Calculated properties

## Li₂Mn₃Te₄ (#121)
r2SCAN+rVV10 results
volume: 28.2 Å³ per atom

## LiAlRe₂O₈ (#65)
DFT-r2SCAN results
volume: 10.2 Å³ per atom

## KNaPdAs₂ (#63)
DFT-r2SCAN results
volume: 24.6 Å³ per atom

## Sr2Lu6O11 (P1)
DFT-HSE06 results
volume: 13.8 Å³ per atom

## MnWF6 (R-3)
DFT-r2SCAN results
volume: 14.2 Å³ per atom

## Pd₂SbTe (#187)
DFT-r2SCAN results
volume: 21.3 Å³ per atom

## crocoite (PbCrO₄)
DFT-r2SCAN results
volume: 14.7 Å³ per atom
expt.: volume 14.62 Å³/atom (diffraction)

## Tl₂Cu₂GeTe₄ (#42)
HSEsol results
volume: 26.7 Å³ per atom

## Li₇N₂F (#166)
DFT-r2SCAN results
volume: 8.6 Å³ per atom

## LiAg₃I₄ (#215)
r2SCAN+rVV10 results
volume: 33.9 Å³ per atom

## BaZn(CO₃)F₂ (#176), spin-restricted
r2SCAN+rVV10 results
volume: 12.2 Å³ per atom
expt.: BaZn(CO3)F2 (P63/m): volume 12.56 Å³/atom (diffraction)

## CrSbTe (P213)
r2SCAN+rVV10 results
volume: 24.4 Å³ per atom

## Cu₂ZnO₄ (#88)
DFT-r2SCAN results
volume: 10.2 Å³ per atom

## Mn₂F₅ (#4)
r2SCAN+U+rVV10 results
volume: 12.2 Å³ per atom

## PtBr₄ (#43)
HSE06+D3 results
volume: 25.5 Å³ per atom

## CsSbF₆ (#148)
DFT-r2SCAN results
volume: 18.1 Å³ per atom
expt.: volume 18.62 Å³/atom (diffraction)